When C40 TiSi2 (P6222) (+1% uniaxial strain along [1-100]) is calculated with hybrid DFT (HSE06), the volume per atom is 14 Å³ per atom. When unstrained TiSi2 (Fddd) is measured, the volume is 14.14 Å³/atom (diffraction).
We ran HSE06+D3 on ordered Hf0.5Zr0.5S1.25Se0.75 (Pm, No. 6) and found that its volume per atom is 24 Å³ per atom.